{"formula": "Ir2TeSeF2", "sg": "P3m1", "case": "1 + 1 superlattice", "xc": "HSE06+D3", "atomic volume [Å3/atom]": 18.0}
{"formula": "LiTlBr2Cl2", "sg": "Cm", "case": "1 + 1 superlattice", "xc": "DFT (LDA)", "atomic volume [Å3/atom]": 24.3}
{"formula": "GeScBiS₂Te₂", "sg": "Imm2", "case": "superlattice, 3/3 stacking", "xc": "DFT-PBEsol", "atomic volume [Å3/atom]": 26.6}
{"formula": "NbTi", "sg": "P3̄m1", "case": "superlattice, 2/2 stacking", "xc": "DFT (r2SCAN)", "atomic volume [Å3/atom]": 17.9}
{"formula": "InAuGeS₄", "sg": "I4̄", "xc": "DFT-PBEsol", "atomic volume [Å3/atom]": 22.1}
{"formula": "1T-CrTe₂", "xc": "rVV10", "atomic volume [Å3/atom]": 26.8}
{"formula": "TiHfSeTe₃", "sg": "Pm", "xc": "rev-vdW-DF2", "atomic volume [Å3/atom]": 27.0}
{"formula": "SnCeO₄", "sg": "P4/mmm", "case": "superlattice, 1/1 stacking", "xc": "MS-PBEl", "atomic volume [Å3/atom]": 12.4}
{"formula": "3R-TaSe₂", "lab value": "TaSe2 (P63/mmc): volume 21.67 Å³/atom (diffraction)", "xc": "r2SCAN+D3(BJ)", "atomic volume [Å3/atom]": 22.1}
{"formula": "AuB₂", "sg": "P6/mmm", "lab value": "volume 10.02 Å³/atom (diffraction)", "xc": "WC", "atomic volume [Å3/atom]": 10.8}
{"formula": "PdPtSi", "sg": "P4/mmm", "case": "2 + 2 superlattice", "xc": "DFT-PBEsol", "atomic volume [Å3/atom]": 15.2}
{"formula": "KRbTiCl5", "sg": "Pmmm", "case": "1 + 1 superlattice", "xc": "DFT (r2SCAN)", "atomic volume [Å3/atom]": 30.0}
{"formula": "TiSnO4", "sg": "P2/c", "case": "1 + 1 superlattice", "xc": "vdW-DF-cx", "atomic volume [Å3/atom]": 11.3}
{"formula": "PbSnIr", "sg": "P4/nmm", "case": "superlattice, 1/1 stacking", "xc": "DFT (r2SCAN)", "atomic volume [Å3/atom]": 23.1}
{"formula": "CdSe", "sg": "Fm3̄m", "lab value": "CdSe (P63mc): volume 28.05 Å³/atom (diffraction)", "xc": "DFT-PBEsol", "atomic volume [Å3/atom]": 22.4}
{"formula": "PtNiPd₂Si₂", "sg": "P2₁/m", "case": "superlattice, 2/2 stacking", "xc": "DFT-PBEsol", "atomic volume [Å3/atom]": 13.6}